manganese tin carbide Mn₃SnC (space group Pm3̄m); r2SCAN; largest atomic moment: 3.04 μB; magnetisation: 0.00 T; size of the spin polarisation at Fermi level: 0.00 %; lead of parallel spins over the best other order: -86 meV per magnetic atom; vs experimental value: ordered moment = 2.5 μB (cubic antiperovskite, for Mn, 6 K, neutron powder diffraction), saturation moment per atom = 0.234 μB (cubic antiperovskite, powder, 5 K, SQUID magnetization)
yttrium rhodium antimonide YRhSb (space group P6̄2m); r2SCAN; bulk modulus: 117 GPa